Relaxed structures from a DFT study of Ir on Li's site in LiNbO3 (R3c)

They can include metastable forms and reference structures, such as a clean host or a free molecule. Learned potentials proposed many of the starting structures, and made any amorphous part.

A periodic cell (IrLi15Nb16O48), relaxed in HSE06:
80
Lattice="-5.1376 -8.8986 0 -10.2753 0 0 -5.1376 -2.9662 -9.2559" pbc="T T T"
Li -7.664 -7.341 -9.252
Li -12.891 -7.419 -9.249
Ir -5.203 -3.071 -8.931
Nb -12.769 -10.407 -8.631
Nb -17.909 -10.34 -8.612
Nb -10.264 -5.951 -8.549
Nb -15.355 -5.76 -8.454
O -14.453 -10.649 -7.702
O -9.408 -10.589 -7.73
O -12.153 -8.972 -7.668
O -17.349 -8.875 -7.663
O -14.324 -7.293 -7.683
O -9.239 -7.241 -7.681
O -11.874 -6.195 -7.651
O -6.743 -6.135 -7.666
O -9.663 -4.424 -7.667
O -11.875 -2.781 -7.676
O -6.795 -2.964 -7.64
Li -15.353 -8.895 -7.029
O -14.598 -4.844 -7.024
Li -10.268 -8.908 -6.921
Li -12.676 -4.492 -6.9
Li -7.772 -4.511 -6.926
Nb -12.903 -7.444 -6.262
Nb -10.248 -2.912 -6.271
Nb -7.687 -7.395 -6.223
Nb -5.079 -3.055 -6.238
O -16.052 -10.325 -5.381
O -13.85 -8.787 -5.364
O -8.674 -8.718 -5.36
O -11.179 -7.713 -5.385
O -16.333 -7.605 -5.354
O -8.36 -5.88 -5.362
O -11.286 -4.258 -5.376
O -10.862 -10.402 -5.335
O -6.183 -4.237 -5.282
O -8.66 -3.168 -5.336
O -13.732 -3.13 -5.287
O -13.356 -6.019 -5.214
Li -15.374 -5.89 -4.759
Li -12.807 -10.401 -4.699
Li -7.699 -10.33 -4.687
Li -10.309 -5.962 -4.692
Nb -10.321 -8.872 -3.967
Nb -15.391 -8.895 -3.915
Nb -12.781 -4.4 -3.929
Nb -7.718 -4.438 -3.93
O -6.768 -9.113 -3.064
O -9.662 -7.397 -3.052
O -6.709 -5.735 -3.096
O -4.191 -4.638 -3.082
O -11.929 -9.117 -3.015
O -14.77 -7.374 -3.046
O -11.833 -5.736 -3.018
O -9.356 -4.676 -3.002
O -12.147 -2.929 -2.985
O -7.111 -2.922 -2.993
O -9.293 -1.317 -3.023
O -4.122 -1.31 -3.044
Li -12.837 -7.354 -2.428
Li -7.699 -7.394 -2.403
Li -5.145 -2.95 -2.389
Li -10.259 -2.949 -2.262
Nb -5.114 -5.846 -1.682
Nb -2.648 -1.46 -1.677
Nb -10.288 -5.864 -1.6
Nb -7.7 -1.504 -1.614
O -6.298 -7.044 -0.882
O -8.37 -8.853 -0.778
O -11.36 -7.269 -0.753
O -5.755 -4.336 -0.771
O -13.648 -8.942 -0.653
O -8.721 -6.163 -0.659
O -13.812 -6.149 -0.725
O -10.906 -4.41 -0.688
O -8.721 -2.785 -0.688
O -3.56 -2.78 -0.74
O -11.213 -1.651 -0.684
O -6.097 -1.651 -0.702
Li -10.248 -8.874 -0.016

A periodic cell (IrLi15Nb16O48, charge -1, net moment 1 μB), relaxed in HSE06 with forces of up to 0.15 eV/Å left:
80
Lattice="-5.1376 -8.8986 0 -10.2753 0 0 -5.1376 -2.9662 -9.2559" pbc="T T T"
Li -17.933 -7.352 -9.235
Li -12.923 -7.38 -9.241
Ir -5.227 -3.04 -8.886
Nb -17.916 -10.379 -8.646
Nb -12.754 -10.413 -8.635
Nb -10.28 -5.947 -8.552
Nb -15.321 -5.766 -8.461
O -14.462 -10.657 -7.694
O -9.419 -10.575 -7.699
O -12.148 -8.981 -7.661
O -17.376 -8.885 -7.675
O -9.264 -7.243 -7.687
O -6.774 -6.151 -7.659
O -9.663 -4.434 -7.651
O -11.869 -2.79 -7.668
O -14.333 -7.321 -7.649
O -11.888 -6.198 -7.645
O -6.83 -2.968 -7.611
Li -15.37 -8.911 -7.043
O -14.596 -4.851 -7.004
Li -10.255 -8.905 -6.913
Li -12.68 -4.495 -6.898
Li -7.773 -4.536 -6.935
Nb -12.905 -7.454 -6.254
Nb -7.664 -7.39 -6.262
Nb -10.244 -2.909 -6.274
Nb -5.072 -3.058 -6.25
O -16.055 -10.331 -5.373
O -8.676 -8.713 -5.372
O -11.168 -7.705 -5.395
O -16.326 -7.62 -5.356
O -8.366 -5.895 -5.363
O -11.285 -4.265 -5.367
O -10.851 -10.407 -5.334
O -13.838 -8.801 -5.345
O -6.187 -4.236 -5.278
O -8.664 -3.169 -5.329
O -13.722 -3.138 -5.284
O -13.358 -6.031 -5.204
Li -15.373 -5.885 -4.77
Li -7.705 -10.318 -4.694
Li -10.296 -5.97 -4.696
Li -7.645 -1.51 -4.695
Nb -10.295 -8.867 -3.991
Nb -15.388 -8.898 -3.91
Nb -12.774 -4.394 -3.927
Nb -7.701 -4.446 -3.945
O -11.909 -9.099 -3.065
O -6.764 -9.117 -3.056
O -6.693 -5.755 -3.117
O -4.192 -4.63 -3.082
O -14.763 -7.379 -3.042
O -9.648 -7.388 -3.043
O -11.844 -5.743 -3.013
O -9.369 -4.676 -2.987
O -7.127 -2.967 -2.973
O -12.136 -2.935 -2.97
O -9.296 -1.32 -3.012
O -4.111 -1.312 -3.04
Li -12.829 -7.376 -2.424
Li -7.694 -7.398 -2.418
Li -5.147 -2.943 -2.385
Li -10.235 -2.947 -2.219
Nb -5.118 -5.838 -1.687
Nb -2.648 -1.464 -1.663
Nb -10.272 -5.851 -1.619
Nb -7.66 -1.462 -1.65
O -6.31 -7.041 -0.897
O -8.379 -8.854 -0.772
O -11.368 -7.276 -0.756
O -5.771 -4.336 -0.773
O -13.828 -6.124 -0.725
O -10.913 -4.414 -0.682
O -3.555 -2.79 -0.734
O -6.071 -1.654 -0.691
O -13.693 -8.873 -0.606
O -8.733 -6.162 -0.64
O -8.791 -2.727 -0.579
O -11.238 -1.62 -0.645
Li -10.253 -8.868 -0.01

A periodic cell (IrLi15Nb16O48, charge -2), relaxed in HSE06 with forces of up to 0.19 eV/Å left:
80
Lattice="-5.1376 -8.8986 0 -10.2753 0 0 -5.1376 -2.9662 -9.2559" pbc="T T T"
Li -15.519 -11.831 -9.2
Li -12.791 -7.488 -9.234
Li -17.892 -7.353 -9.23
Nb -18.232 -10.381 -8.72
Nb -12.825 -10.431 -8.508
Nb -10.268 -5.994 -8.534
Nb -15.393 -5.882 -8.517
O -14.511 -10.581 -7.652
O -11.925 -6.184 -7.685
O -9.694 -4.437 -7.679
O -11.878 -2.701 -7.67
O -12.208 -8.899 -7.624
O -17.391 -8.821 -7.635
O -14.427 -7.232 -7.635
O -9.293 -7.243 -7.581
O -6.751 -6.12 -7.648
O -14.738 -4.409 -7.605
O -6.782 -2.807 -7.498
O -9.334 -10.483 -7.446
Li -12.799 -4.41 -6.975
Li -15.426 -8.915 -6.942
Li -7.789 -4.469 -6.924
Li -10.304 -8.854 -6.848
Nb -7.632 -7.547 -6.272
Nb -10.36 -2.884 -6.274
Nb -12.867 -7.419 -6.214
Nb -5.142 -2.937 -6.202
O -13.45 -5.87 -5.385
O -11.314 -4.257 -5.388
O -8.692 -3.22 -5.364
O -16.021 -10.324 -5.276
O -10.93 -10.346 -5.275
O -13.836 -8.719 -5.317
O -8.701 -8.722 -5.289
O -16.346 -7.66 -5.283
O -11.211 -7.636 -5.324
O -8.311 -5.905 -5.349
O -6.107 -4.284 -5.33
O -13.784 -3.16 -5.292
Li -10.302 -5.919 -4.666
Li -7.774 -1.532 -4.721
Li -17.934 -10.347 -4.598
Li -15.39 -5.913 -4.648
Nb -7.741 -4.553 -4.018
Nb -10.266 -8.898 -3.882
Nb -12.819 -4.411 -3.929
Nb -15.353 -8.824 -3.71
O -14.571 -7.163 -3.295
O -11.798 -5.74 -3.095
O -6.647 -5.748 -3.083
O -7.037 -2.962 -3.066
O -9.217 -1.37 -3.08
O -11.895 -9.108 -3.011
O -6.813 -9.08 -3.02
O -9.623 -7.387 -2.995
O -9.313 -4.684 -3.019
O -4.154 -4.631 -3.014
O -12.182 -2.907 -3.028
O -4.135 -1.323 -2.995
Li -12.708 -7.367 -2.463
Li -7.707 -7.364 -2.436
Li -5.092 -3.057 -2.313
Li -10.285 -2.998 -2.315
Nb -7.616 -1.682 -1.71
Nb -5.029 -6.007 -1.649
Nb -10.307 -5.911 -1.551
Nb -2.588 -1.478 -1.567
O -6.553 -7.116 -0.86
Ir -15.233 -8.306 -0.764
O -11.319 -7.245 -0.756
O -6.037 -1.769 -0.757
O -13.347 -8.991 -0.713
O -13.574 -5.91 -0.728
O -5.704 -4.491 -0.671
O -10.924 -4.356 -0.721
O -8.693 -2.837 -0.725
O -3.535 -2.816 -0.693
O -11.198 -1.698 -0.722
O -8.406 -8.927 -0.634
O -8.771 -6.088 -0.585

A periodic cell (IrLi15Nb16O48, charge -3, net moment 1 μB), relaxed in HSE06 with forces of up to 0.16 eV/Å left:
80
Lattice="-5.1376 -8.8986 0 -10.2753 0 0 -5.1376 -2.9662 -9.2559" pbc="T T T"
Li -10.392 -2.95 -9.18
Nb -12.815 -10.517 -8.673
Nb -17.986 -10.421 -8.581
Nb -15.354 -5.972 -8.57
Nb -10.224 -5.956 -8.593
O -9.256 -7.281 -7.697
O -11.872 -6.215 -7.718
O -6.777 -6.148 -7.666
O -11.854 -2.814 -7.664
O -14.499 -10.658 -7.638
O -9.3 -10.572 -7.577
O -17.344 -8.894 -7.61
O -12.371 -8.903 -7.577
O -14.459 -7.282 -7.619
O -9.643 -4.459 -7.615
O -14.81 -4.491 -7.537
O -6.79 -2.823 -7.519
Li -10.331 -8.912 -7.062
Li -15.385 -8.968 -6.868
Li -12.792 -4.552 -6.936
Li -7.732 -4.509 -6.935
Nb -7.655 -7.438 -6.291
Nb -5.101 -2.98 -6.305
Nb -12.864 -7.508 -6.236
Nb -10.225 -2.919 -6.236
O -8.751 -8.682 -5.367
O -11.223 -7.629 -5.352
O -13.433 -5.878 -5.413
O -11.264 -4.271 -5.356
O -16.006 -10.341 -5.315
O -10.934 -10.344 -5.316
O -16.361 -7.628 -5.304
O -8.32 -5.901 -5.334
O -13.769 -3.166 -5.337
O -8.635 -3.193 -5.299
O -13.89 -8.704 -5.245
O -6.117 -4.246 -5.226
Li -17.955 -10.356 -4.737
Li -10.261 -5.959 -4.677
Li -15.299 -5.939 -4.733
Li -12.88 -10.38 -4.645
Nb -10.291 -8.97 -3.998
Nb -7.646 -4.506 -3.953
Nb -12.794 -4.414 -3.953
Nb -15.48 -8.836 -3.72
O -7.046 -9.137 -3.322
O -14.634 -7.227 -3.197
O -9.699 -7.387 -3.055
O -11.939 -9.115 -3.038
O -6.699 -5.825 -2.971
O -11.822 -5.741 -3.032
O -9.314 -4.671 -3.008
O -4.167 -4.639 -3.05
O -7.111 -2.952 -2.964
O -12.211 -2.92 -3.039
O -9.318 -1.323 -3.022
O -4.189 -1.329 -3.012
Li -7.821 -7.396 -2.564
Li -12.76 -7.41 -2.378
Li -10.294 -3.007 -2.334
Li -5.088 -3.014 -2.312
Nb -10.232 -5.952 -1.651
Nb -5.034 -5.965 -1.681
Nb -7.646 -1.498 -1.637
Nb -2.572 -1.286 -1.638
Ir -5.699 -8.686 -0.829
O -8.581 -6.2 -0.77
O -13.691 -6.128 -0.762
O -5.656 -4.319 -0.822
O -11.112 -1.782 -0.832
O -8.683 -8.866 -0.689
O -13.454 -8.832 -0.742
O -11.257 -7.211 -0.686
O -10.876 -4.434 -0.71
O -3.477 -2.692 -0.678
O -6.067 -1.661 -0.693
O -8.66 -2.76 -0.627
O -5.964 -6.823 -0.255
Li -12.798 -4.381 -0.077
Li -7.563 -4.497 -0.026

A periodic cell (IrLi15Nb16O48, charge -4), relaxed in HSE06:
80
Lattice="-5.1376 -8.8986 0 -10.2753 0 0 -5.1376 -2.9662 -9.2559" pbc="T T T"
Li -15.535 -11.838 -9.188
Nb -12.815 -10.51 -8.677
Nb -17.969 -10.441 -8.617
Nb -15.343 -5.995 -8.605
Nb -10.229 -5.953 -8.594
O -9.266 -7.281 -7.698
O -11.875 -6.21 -7.715
O -6.785 -6.157 -7.662
O -11.844 -2.829 -7.667
O -14.5 -10.654 -7.637
O -9.302 -10.59 -7.577
O -17.37 -8.909 -7.573
O -12.364 -8.902 -7.571
O -14.452 -7.293 -7.617
O -9.635 -4.463 -7.611
O -14.834 -4.497 -7.521
O -6.8 -2.823 -7.523
Li -10.314 -8.925 -7.046
Li -15.397 -8.966 -6.873
Li -12.811 -4.549 -6.944
Li -7.723 -4.519 -6.926
Nb -7.629 -7.434 -6.326
Nb -5.083 -2.984 -6.339
Nb -12.869 -7.51 -6.234
Nb -10.23 -2.918 -6.24
O -13.44 -5.879 -5.412
O -11.259 -4.277 -5.353
O -16.014 -10.343 -5.318
O -10.938 -10.342 -5.325
O -8.768 -8.654 -5.339
O -16.348 -7.628 -5.298
O -11.231 -7.618 -5.347
O -8.322 -5.89 -5.327
O -13.756 -3.17 -5.337
O -8.641 -3.185 -5.299
O -13.889 -8.712 -5.243
O -6.117 -4.228 -5.213
Li -17.964 -10.343 -4.75
Li -10.246 -5.965 -4.664
Li -15.304 -5.932 -4.74
Li -7.727 -1.489 -4.638
Nb -10.271 -8.985 -4.033
Nb -7.64 -4.526 -3.985
Nb -12.798 -4.409 -3.954
Nb -15.48 -8.828 -3.721
O -7.046 -9.142 -3.322
O -14.621 -7.228 -3.193
O -11.939 -9.121 -3.04
O -9.719 -7.394 -3.021
O -6.688 -5.835 -2.971
O -11.833 -5.741 -3.033
O -9.322 -4.678 -2.998
O -4.17 -4.635 -3.05
O -12.205 -2.923 -3.036
O -9.331 -1.322 -3.027
O -4.181 -1.341 -3.01
O -7.136 -2.96 -2.943
Li -7.829 -7.395 -2.568
Li -12.744 -7.421 -2.365
Li -10.285 -3.014 -2.326
Li -5.108 -3.014 -2.321
Nb -5.038 -5.966 -1.68
Nb -10.212 -5.946 -1.683
Nb -7.624 -1.494 -1.67
Nb -2.58 -1.287 -1.639
Ir -5.698 -8.673 -0.832
O -8.565 -6.202 -0.768
O -13.694 -6.114 -0.763
O -5.663 -4.316 -0.82
O -11.117 -1.77 -0.84
O -8.686 -8.87 -0.683
O -13.468 -8.821 -0.748
O -11.264 -7.185 -0.654
O -10.881 -4.419 -0.709
O -3.472 -2.697 -0.674
O -6.054 -1.662 -0.692
O -8.664 -2.73 -0.603
O -5.951 -6.813 -0.234
Li -12.787 -4.384 -0.065
Li -7.574 -4.484 -0.031

A periodic cell (IrLi15Nb16O48, charge +1, net moment 1 μB), relaxed in HSE06 with forces of up to 0.13 eV/Å left:
80
Lattice="-5.1376 -8.8986 0 -10.2753 0 0 -5.1376 -2.9662 -9.2559" pbc="T T T"
Ir -5.204 -2.935 -8.976
Nb -17.967 -10.376 -8.587
Nb -15.414 -5.985 -8.591
Nb -10.279 -5.926 -8.557
Nb -12.84 -10.41 -8.529
O -14.513 -10.6 -7.686
O -9.421 -10.509 -7.678
O -17.363 -8.864 -7.685
O -12.205 -8.895 -7.667
O -14.416 -7.229 -7.671
O -9.256 -7.223 -7.678
O -11.912 -6.178 -7.686
O -6.75 -6.128 -7.677
O -14.712 -4.376 -7.702
O -9.674 -4.407 -7.666
O -11.895 -2.78 -7.667
O -6.912 -2.844 -7.432
Li -10.279 -8.85 -6.961
Li -12.814 -4.46 -6.965
Li -15.413 -8.908 -6.948
Li -7.778 -4.522 -6.925
Nb -12.837 -7.412 -6.227
Nb -7.701 -7.42 -6.239
Nb -5.165 -2.974 -6.157
Nb -10.27 -2.946 -6.238
O -16.05 -10.333 -5.369
O -13.846 -8.725 -5.375
O -8.711 -8.721 -5.366
O -16.347 -7.633 -5.367
O -11.196 -7.626 -5.353
O -13.468 -5.896 -5.364
O -8.326 -5.886 -5.362
O -11.301 -4.266 -5.36
O -10.911 -10.348 -5.309
O -6.101 -4.316 -5.291
O -13.79 -3.159 -5.319
O -8.674 -3.196 -5.323
Li -17.973 -10.357 -4.673
Li -12.858 -10.384 -4.671
Li -15.38 -5.964 -4.66
Li -10.269 -5.911 -4.676
Nb -15.41 -8.899 -3.919
Nb -10.27 -8.868 -3.924
Nb -7.701 -4.474 -3.908
Nb -12.802 -4.434 -3.923
O -11.889 -9.11 -3.065
O -6.774 -9.116 -3.059
O -14.772 -7.374 -3.062
O -7.054 -2.938 -3.052
O -9.259 -1.312 -3.06
O -9.631 -7.362 -3.02
O -11.837 -5.754 -3.038
O -6.724 -5.779 -3.005
O -9.339 -4.666 -3.031
O -4.194 -4.679 -3.039
O -12.19 -2.932 -3.011
O -4.124 -1.297 -3.035
Li -12.836 -7.428 -2.369
Li -5.125 -2.967 -2.359
Li -10.248 -2.946 -2.367
Li -7.683 -7.432 -2.328
Nb -5.096 -5.89 -1.653
Nb -10.246 -5.927 -1.608
Nb -7.673 -1.517 -1.649
Nb -2.626 -1.465 -1.64
O -13.355 -8.834 -0.812
O -8.356 -8.85 -0.733
O -6.106 -7.295 -0.738
O -11.266 -7.206 -0.702
O -13.768 -6.133 -0.747
O -8.647 -6.138 -0.697
O -10.904 -4.37 -0.733
O -5.766 -4.426 -0.736
O -8.716 -2.782 -0.742
O -3.558 -2.793 -0.736
O -6.051 -1.719 -0.739
O -11.211 -1.582 -0.709
Li -10.285 -8.9 -0.019
Li -7.682 -4.45 -0.025
Li -2.578 -4.44 -0.025

A periodic cell (IrLi15Nb16O48, charge +6, net moment 2 μB), relaxed in DD-RSH-CAM with forces of up to 0.28 eV/Å left:
80
Lattice="-5.1376 -8.8986 0 -10.2753 0 0 -5.1376 -2.9662 -9.2559" pbc="T T T"
Ir -5.178 -2.942 -8.985
Nb -17.794 -10.256 -8.563
Nb -13.026 -10.269 -8.566
Nb -15.43 -6.142 -8.587
Nb -10.268 -5.925 -8.521
O -9.389 -10.662 -7.75
O -14.835 -4.301 -7.772
O -12.239 -8.898 -7.664
O -9.216 -7.196 -7.663
O -11.894 -6.214 -7.663
O -6.725 -6.119 -7.67
O -9.706 -4.386 -7.659
O -11.877 -2.755 -7.68
O -6.637 -2.796 -7.727
O -14.509 -10.58 -7.612
O -17.311 -8.822 -7.608
O -14.406 -7.248 -7.615
Li -10.299 -8.832 -7.047
Li -12.764 -4.463 -7.023
Li -7.75 -4.489 -7.041
Li -15.402 -8.887 -6.772
Nb -12.862 -7.378 -6.202
Nb -7.721 -7.443 -6.201
Nb -10.245 -2.965 -6.2
Nb -5.133 -2.951 -6.037
O -16.002 -10.353 -5.336
O -10.947 -10.342 -5.279
O -13.867 -8.676 -5.341
O -8.739 -8.695 -5.34
O -16.381 -7.658 -5.321
O -11.213 -7.642 -5.305
O -13.443 -5.873 -5.337
O -8.326 -5.877 -5.32
O -11.297 -4.269 -5.317
O -6.1 -4.298 -5.287
O -8.649 -3.219 -5.338
O -13.77 -3.135 -5.271
Li -12.944 -10.381 -4.785
Li -15.356 -6.006 -4.761
Li -10.281 -5.93 -4.774
Li -17.934 -10.292 -4.745
Nb -7.71 -4.607 -3.958
Nb -15.411 -8.902 -3.899
Nb -10.397 -8.817 -3.947
Nb -12.711 -4.379 -3.943
O -11.927 -9.087 -2.958
O -6.772 -9.15 -3.035
O -14.791 -7.387 -3.012
O -9.682 -7.373 -2.996
O -6.706 -5.791 -2.968
O -11.805 -5.715 -3.002
O -9.305 -4.703 -2.994
O -4.154 -4.655 -3.001
O -7.036 -2.992 -3.035
O -12.187 -2.925 -2.963
O -9.243 -1.305 -3.038
O -4.186 -1.287 -3.019
Li -7.716 -7.456 -2.472
Li -12.835 -7.348 -2.518
Li -10.235 -2.975 -2.495
Li -5.11 -2.982 -2.325
Nb -4.975 -5.782 -1.761
Nb -7.63 -1.739 -1.805
Nb -2.804 -1.404 -1.764
Nb -10.265 -5.937 -1.688
O -8.314 -8.832 -0.72
O -11.305 -7.221 -0.712
O -13.777 -6.238 -0.72
O -8.63 -6.172 -0.713
O -5.708 -4.469 -0.708
O -10.879 -4.384 -0.724
O -8.761 -2.733 -0.723
O -3.574 -2.726 -0.728
O -6.135 -1.742 -0.721
O -13.742 -8.939 -0.628
O -5.952 -7.503 -0.64
O -11.14 -1.401 -0.621
Li -7.591 -4.423 -0.01
Li -2.648 -4.359 -0.038
Li -5.191 -0.104 -0.029

A periodic cell (IrLi15Nb16O48, charge +5, net moment 3 μB), relaxed in DD-RSH-CAM:
80
Lattice="-5.1376 -8.8986 0 -10.2753 0 0 -5.1376 -2.9662 -9.2559" pbc="T T T"
Ir -5.135 -2.965 -9.055
Nb -17.806 -10.306 -8.584
Nb -12.985 -10.266 -8.58
Nb -15.439 -6.114 -8.579
Nb -10.273 -5.93 -8.518
O -9.39 -10.676 -7.777
O -14.819 -4.324 -7.776
O -6.608 -2.797 -7.772
O -12.228 -8.885 -7.66
O -9.233 -7.203 -7.659
O -11.9 -6.205 -7.664
O -6.745 -6.142 -7.667
O -9.694 -4.395 -7.658
O -11.851 -2.761 -7.666
O -14.471 -10.601 -7.626
O -17.351 -8.859 -7.625
O -14.414 -7.235 -7.621
Li -10.283 -8.852 -7.024
Li -12.796 -4.463 -7.032
Li -7.744 -4.479 -7.029
Li -15.408 -8.899 -6.807
Nb -12.847 -7.384 -6.196
Nb -7.728 -7.429 -6.197
Nb -10.253 -2.974 -6.197
Nb -5.136 -2.964 -6.066
O -13.862 -8.682 -5.351
O -16.001 -10.352 -5.35
O -10.933 -10.35 -5.298
O -8.747 -8.702 -5.346
O -16.379 -7.662 -5.343
O -11.215 -7.64 -5.302
O -13.442 -5.87 -5.342
O -8.321 -5.884 -5.309
O -11.289 -4.269 -5.311
O -6.109 -4.292 -5.288
O -8.642 -3.223 -5.341
O -13.774 -3.145 -5.291
Li -10.273 -5.931 -4.75
Li -12.927 -10.382 -4.726
Li -17.938 -10.302 -4.721
Li -15.365 -6.002 -4.721
Nb -15.408 -8.896 -3.909
Nb -10.365 -8.834 -3.928
Nb -7.713 -4.556 -3.932
Nb -12.74 -4.397 -3.93
O -6.771 -9.143 -3.054
O -9.251 -1.297 -3.051
O -11.912 -9.095 -2.97
O -14.802 -7.364 -3.049
O -9.678 -7.369 -2.999
O -6.717 -5.764 -2.965
O -11.818 -5.725 -2.996
O -9.325 -4.701 -2.997
O -4.166 -4.663 -3.012
O -7.084 -2.955 -3.015
O -12.194 -2.932 -2.969
O -4.156 -1.278 -3.01
Li -7.701 -7.453 -2.452
Li -12.872 -7.396 -2.451
Li -10.243 -2.944 -2.447
Li -5.133 -2.965 -2.329
Nb -10.272 -5.928 -1.681
Nb -4.989 -5.804 -1.73
Nb -7.672 -1.674 -1.731
Nb -2.75 -1.414 -1.728
O -13.758 -8.915 -0.664
O -8.31 -8.83 -0.733
O -5.952 -7.457 -0.66
O -11.303 -7.237 -0.721
O -13.771 -6.185 -0.725
O -8.633 -6.167 -0.713
O -5.717 -4.452 -0.715
O -10.889 -4.387 -0.718
O -8.749 -2.776 -0.73
O -3.569 -2.724 -0.72
O -6.136 -1.726 -0.712
O -11.119 -1.424 -0.659
Li -7.618 -4.406 -0.025
Li -2.646 -4.391 -0.028
Li -5.147 -0.09 -0.027

A periodic cell (IrLi15Nb16O48, charge +4, net moment 2 μB), relaxed in DD-RSH-CAM with forces of up to 0.52 eV/Å left:
80
Lattice="-5.1376 -8.8986 0 -10.2753 0 0 -5.1376 -2.9662 -9.2559" pbc="T T T"
Ir -5.111 -2.984 -9.034
Nb -17.827 -10.302 -8.567
Nb -12.949 -10.246 -8.614
Nb -15.463 -6.095 -8.597
Nb -10.272 -5.929 -8.526
O -9.378 -10.632 -7.762
O -14.808 -4.345 -7.768
O -6.589 -2.796 -7.795
O -12.232 -8.865 -7.661
O -9.238 -7.208 -7.663
O -11.898 -6.195 -7.667
O -6.76 -6.151 -7.667
O -9.688 -4.402 -7.659
O -11.844 -2.757 -7.676
O -14.43 -10.619 -7.644
O -17.342 -8.856 -7.624
O -14.42 -7.21 -7.637
Li -10.281 -8.857 -7.017
Li -12.795 -4.463 -7.016
Li -7.738 -4.468 -7.024
Li -15.388 -8.899 -6.819
Nb -12.835 -7.384 -6.198
Nb -7.725 -7.422 -6.196
Nb -10.259 -2.978 -6.201
Nb -5.126 -2.958 -6.09
O -16.002 -10.344 -5.365
O -13.863 -8.681 -5.361
O -10.926 -10.348 -5.306
O -8.739 -8.701 -5.348
O -16.379 -7.65 -5.341
O -11.218 -7.645 -5.302
O -13.443 -5.868 -5.35
O -8.329 -5.88 -5.315
O -11.291 -4.256 -5.319
O -6.114 -4.278 -5.311
O -8.639 -3.215 -5.343
O -13.776 -3.147 -5.291
Li -12.919 -10.374 -4.724
Li -17.936 -10.311 -4.681
Li -15.364 -5.986 -4.682
Li -10.29 -5.928 -4.738
Nb -15.406 -8.895 -3.912
Nb -10.33 -8.862 -3.905
Nb -7.724 -4.543 -3.937
Nb -12.794 -4.414 -3.908
O -6.765 -9.148 -3.061
O -9.243 -1.302 -3.061
O -11.905 -9.096 -2.973
O -14.797 -7.373 -3.049
O -9.665 -7.369 -2.997
O -6.717 -5.751 -2.993
O -11.81 -5.736 -3.006
O -9.326 -4.69 -3.002
O -4.165 -4.703 -3.008
O -7.074 -2.95 -3.022
O -12.208 -2.943 -2.979
O -4.135 -1.271 -3.013
Li -7.665 -7.456 -2.413
Li -12.874 -7.393 -2.445
Li -10.266 -2.927 -2.427
Li -5.1 -2.987 -2.329
Nb -10.287 -5.938 -1.69
Nb -7.669 -1.673 -1.731
Nb -2.677 -1.422 -1.665
Nb -5.058 -5.886 -1.648
O -13.762 -8.923 -0.673
O -8.335 -8.835 -0.735
O -6.027 -7.371 -0.701
O -11.311 -7.234 -0.724
O -13.764 -6.182 -0.725
O -8.643 -6.149 -0.717
O -10.901 -4.399 -0.725
O -5.724 -4.443 -0.719
O -8.74 -2.787 -0.744
O -3.58 -2.732 -0.721
O -6.138 -1.716 -0.709
O -11.168 -1.505 -0.679
Li -7.633 -4.391 -0.016
Li -2.656 -4.398 -0.037
Li -5.142 -0.076 -0.019

A periodic cell (IrLi15Nb16O48, charge +3, net moment 1 μB), relaxed in DD-RSH-CAM with forces of up to 0.18 eV/Å left:
80
Lattice="-5.1376 -8.8986 0 -10.2753 0 0 -5.1376 -2.9662 -9.2559" pbc="T T T"
Ir -5.156 -2.938 -9.029
Nb -17.825 -10.349 -8.61
Nb -12.941 -10.292 -8.573
Nb -15.443 -6.063 -8.586
Nb -10.278 -5.928 -8.527
O -9.392 -10.656 -7.771
O -14.792 -4.341 -7.774
O -12.233 -8.872 -7.663
O -9.247 -7.207 -7.661
O -11.9 -6.19 -7.664
O -6.753 -6.167 -7.668
O -9.685 -4.398 -7.661
O -11.839 -2.77 -7.663
O -6.683 -2.811 -7.724
O -14.46 -10.602 -7.643
O -17.379 -8.885 -7.643
O -14.417 -7.207 -7.636
Li -10.272 -8.868 -6.995
Li -12.821 -4.461 -7.013
Li -7.74 -4.475 -7.003
Li -15.415 -8.896 -6.843
Nb -12.832 -7.395 -6.195
Nb -7.73 -7.414 -6.198
Nb -10.264 -2.98 -6.196
Nb -5.147 -2.971 -6.103
O -16.01 -10.352 -5.354
O -13.859 -8.69 -5.357
O -8.744 -8.712 -5.354
O -16.375 -7.66 -5.352
O -10.92 -10.358 -5.31
O -11.217 -7.645 -5.313
O -13.448 -5.876 -5.347
O -8.318 -5.891 -5.32
O -11.292 -4.264 -5.318
O -6.121 -4.292 -5.299
O -13.788 -3.163 -5.316
O -8.646 -3.216 -5.341
Li -12.898 -10.378 -4.655
Li -17.952 -10.327 -4.678
Li -15.379 -5.989 -4.678
Li -10.266 -5.932 -4.709
Nb -15.409 -8.893 -3.91
Nb -10.303 -8.873 -3.901
Nb -7.696 -4.482 -3.895
Nb -12.791 -4.427 -3.908
O -6.766 -9.138 -3.055
O -14.801 -7.365 -3.056
O -9.256 -1.292 -3.052
O -11.892 -9.12 -3.003
O -9.666 -7.367 -3.003
O -6.721 -5.751 -2.975
O -11.829 -5.737 -3.001
O -9.339 -4.694 -3.006
O -4.18 -4.684 -3.021
O -12.213 -2.94 -2.99
O -7.107 -2.94 -3.018
O -4.126 -1.273 -3.008
Li -7.685 -7.451 -2.404
Li -12.874 -7.429 -2.403
Li -10.249 -2.925 -2.398
Li -5.145 -2.945 -2.327
Nb -10.257 -5.915 -1.671
Nb -5.044 -5.861 -1.661
Nb -7.716 -1.544 -1.629
Nb -2.64 -1.44 -1.642
O -13.585 -8.887 -0.722
O -8.322 -8.829 -0.743
O -6.007 -7.347 -0.688
O -11.283 -7.234 -0.723
O -13.767 -6.154 -0.727
O -8.642 -6.157 -0.712
O -10.894 -4.393 -0.719
O -5.728 -4.433 -0.714
O -8.735 -2.794 -0.742
O -3.57 -2.738 -0.715
O -6.116 -1.722 -0.711
O -11.179 -1.537 -0.681
Li -7.644 -4.404 -0.03
Li -2.63 -4.414 -0.012
Li -5.121 -0.073 -0.032
